First-principles data

Q: What does DFT (PBE) give for orthorhombic intermetallic PdAg<sub>2</sub> (space group Immm, orthorhombic) (at 9 GPa)?
A: The computed band gap is 0.00 eV.

Q: What does DFT (PBE) give for orthorhombic magnesium zinc oxide (MgZn<sub>2</sub>O<sub>3</sub>) (space group Imm2, orthorhombic) (+2% uniaxial strain along [010])?
A: The electron effective mass m* is 0.23 m₀.

Task: estimate the revPBE result for rhombohedral TaSi<sub>7</sub>C<sub>8</sub> (space group R3m, rhombohedral).
Answer: computed band gap 0.00 eV

Task: estimate the DFT-LDA result for monoclinic Si<sub>2</sub>CO<sub>6</sub> (space group C2, monoclinic) (+2.4% uniaxial strain along [010], other dimensions held).
Answer: electron effective mass m* 0.55 m₀

Task: estimate the PBE+D3(BJ) result for hexagonal tungsten molybdenum sulfide (WMoS<sub>4</sub>) (space group P-6m2, hexagonal).
Answer: min. optical phonon freq. at Γ (imag. as negative) 32.82 1/cm and ε<sub>∞</sub> (isotropic average) 12.17

Task: estimate the HSE03 result for rhombohedral scandium aluminum oxide (ScAl<sub>3</sub>O<sub>6</sub>) (space group R3, rhombohedral) (+3.6% uniaxial strain along [0001], other dimensions held).
Answer: computed minimum vertical band gap 6.996 eV

Q: What does DFT (PBEsol) give for rhombohedral hafnium zirconium nitride (HfZr<sub>3</sub>N<sub>4</sub>) (space group R-3m, rhombohedral)?
A: The ρ<sub>calc</sub> is 9.023 g/cm³, the mean distance to the closest neighbouring atom is 2.258 angstrom, the a is 3.208 angstrom, the c-axis length is 31.48 angstrom and the mean Zr-site bond distance (CN = 6) is 2.281 angstrom.

Q: What does SevenNet-0 (machine-learned potential) give for trigonal Mg<sub>2</sub>Zn<sub>2</sub>S<sub>3</sub>Se (space group P3m1, trigonal) (remark: without LO-TO splitting)?
A: The highest optical phonon frequency at Γ is 338 1/cm.

Task: estimate the PET-OMAD-S (machine-learned potential) result for TiWMo2Si8 (space group No. 119).
Answer: Hill shear modulus 138.2 GPa, E<sub>Hill</sub> 331.8 GPa, elastic stiffness constant C<sub>11</sub> 383.2 GPa, elastic stiffness constant C<sub>12</sub> 51.22 GPa, elastic stiffness constant C<sub>13</sub> 98.92 GPa and elastic stiffness constant C<sub>33</sub> 404.5 GPa

Q: What does PET-OMat-S (machine-learned potential) give for Ag2AuSn (space group P3m1) (remark: without LO-TO splitting)?
A: The highest optical phonon frequency at Γ is 148 1/cm.

Q: What does DFT (PBEsol) give for Sn4GeSeTe4 (space group R3m) (+2.4% biaxial strain in the (0001) plane)?
A: The computed band gap is 0.00 eV.

Task: estimate the vdW-DF2 result for monoclinic Ga<sub>4</sub>Sb<sub>3</sub>Bi (space group Cm, monoclinic) (Cm order with 46% unlike pairs).
Answer: atomic volume 34.8 Å^3/atom

Q: What does DFT (PBEsol) give for tetragonal strontium calcium fluoride (SrCa<sub>2</sub>F<sub>6</sub>) (space group I4/mmm, tetragonal) (+1.5% uniaxial strain along [100])?
A: The c-axis length is 16.65 angstrom, the ρ<sub>calc</sub> is 3.645 g/cm³, the mean distance to the closest neighbouring atom is 2.378 angstrom, the minimum first-shell distance around Ca is 2.358 angstrom, the longest Ca–neighbour distance in the first coordination sphere is 2.393 angstrom and the ⟨ε<sub>⊥</sub>⟩ is -0.452 %.

Q: What does optB88-vdW give for tetragonal intermetallic Cr<sub>3</sub>CoPdNi (space group P4mm, tetragonal) (remark: doubtful)?
A: The D(E) averaged from about 0.2 eV below to about 0.2 eV above E<sub>F</sub> is 1.370 states/eV per atom, the spin polarisation in the vicinity of the Fermi level is 7.96 % and the largest on-site spin moment is 2.533 μB.

Q: What does DFT (PBEsol) give for rhombohedral CuMnSeTe (space group R3m, rhombohedral) (remark: not the ground state)?
A: The ρ<sub>calc</sub> is 7.124 g/cm³, the mean distance to the closest neighbouring atom is 2.617 angstrom, the a is 3.753 angstrom, the c-axis length is 18.64 angstrom and the mean Mn-site bond distance (CN = 6) is 2.681 angstrom.

Task: estimate the SevenNet-l3i5 (machine-learned potential) result for tetragonal calcium zirconium hafnium oxide (Ca<sub>2</sub>ZrHfO<sub>6</sub>) (space group P4/mmm, tetragonal).
Answer: formation energy -3.15 eV atom⁻¹

Q: What does HSE03 give for melilite-type strontium magnesium disilicate (on the lattice of Sr2MgGe2O7)?
A: The computed band gap is 5.66 eV.
In the lab, unstrained Sr2MgSi2O7 (P-421m) shows an optical gap of 7.29 eV (powder, 10 K, host exciton peak in synchrotron VUV excitation spectrum).

Q: What does HSE06 hybrid DFT give for a sheet of SnGeAs4Se8 (remark: doubtful: the step to a band edge, which was taken from another method's bands, may not hold here)?
A: The computed minimum vertical band gap is 0.467 eV.

Task: estimate the DFT (PBEsol) result for 2H-zinc sulfide (+1.5% uniaxial strain along [0001]).
Answer: a 3.770 angstrom, c-axis length 6.304 angstrom, ρ<sub>calc</sub> 4.171 g/cm³, mean distance to the closest neighbouring atom 2.324 angstrom, minimum first-shell distance around Zn 2.324 angstrom and longest Zn–neighbour distance in the first coordination sphere 2.338 angstrom
As measured, unstrained ZnS (wurtzite 2H, P63mc) has a density of 4.09 g/cm³ (X-ray density). As measured, unstrained ZnS (wurtzite, P63mc) has a = 3.82, c = 6.238 Å.

Q: What does PET-OMAD-S (machine-learned potential) give for orthorhombic Ga<sub>3</sub>AlP<sub>3</sub>Sb (space group Pmm2, orthorhombic)?
A: The atomic volume is 22.1 Å^3/atom.

Q: What does DFT-LDA give for rutile-type silica (at 1.5 GPa)?
A: The computed band gap is 5.13 eV.
Measurements on SiO2 (P42/mnm) at ambient pressure find an optical gap of 8.75 eV (single crystal, 290 K, optical absorption threshold).

Q: What does HSE03 give for cubic MgSc<sub>4</sub>P<sub>4</sub>O (space group P-43m, cubic)?
A: The computed band gap is 0.49 eV.

Q: What does PET-OMat-S (machine-learned potential) give for hexagonal intermetallic LiAg<sub>3</sub> (space group P6<sub>3</sub>/mmc, hexagonal)?
A: The formation energy is -0.15 eV atom⁻¹.

Task: estimate the DFT-LDA result for rhombohedral zinc zirconium hydride (ZnZrH<sub>6</sub>) (space group R-3m, rhombohedral) (remark: doubtful).
Answer: D(E) averaged from about 0.2 eV below to about 0.2 eV above E<sub>F</sub> 0.101 states/eV per atom

Q: What does GFN1-xTB (tight binding) give for orthorhombic B<sub>3</sub>NP<sub>2</sub> (space group Imm2, orthorhombic) (+1% biaxial strain in the (100) plane)?
A: The atomic volume is 9.9 Å^3/atom.

Q: What does GFN1-xTB (tight binding) give for Mo3WSe8 (space group Pmm2) (+1.5% biaxial strain in the (010) plane)?
A: The hole effective mass (harmonic mean over directions) is 0.914 m₀, the elastic strain energy is 4.397 meV/atom and the direction-averaged in-plane stress σ<sub>ip</sub> (positive for tension) is 2.333 GPa.

Task: estimate the r2SCAN meta-GGA result for awaruite (FeNi<sub>3</sub>).
Answer: bulk modulus K 213 GPa

Task: estimate the AM05 result for rock-salt lanthanum monoselenide.
Answer: computed band gap 0.00 eV
In the lab, it shows a band gap of 0 eV (NaCl type, a metal, no gap).

Q: What does PET-OMAD-S+D3(BJ) (machine-learned potential) give for trigonal hafnium zirconium sulfide (Hf<sub>2</sub>ZrS<sub>6</sub>) (space group P-3m1, trigonal) (-1.5% biaxial strain in the (0001) plane)?
A: The atomic volume is 19.9 Å^3/atom.

Task: estimate the DFT (PBE) result for monoclinic nickel tin niobium oxide (NiSnNb<sub>2</sub>O<sub>8</sub>) (space group C2/m, monoclinic).
Answer: atomic volume 14.0 Å^3/atom

Task: estimate the PBE+rVV10L result for body-centered cubic palladium.
Answer: D(E) averaged from about 0.2 eV below to about 0.2 eV above E<sub>F</sub> 1.312 states/eV per atom and Fermi velocity averaged over the Fermi surface 4.664 10⁵ m/s

Q: What does PET-OMat-S (machine-learned potential) give for tetragonal iron nickel boride (FeNiB<sub>2</sub>) (space group I-4m2, tetragonal) (-1.2% biaxial strain in the (001) plane)?
A: The elastic strain energy is 2.909 meV/atom and the direction-averaged in-plane stress σ<sub>ip</sub> (positive for tension) is -4.936 GPa.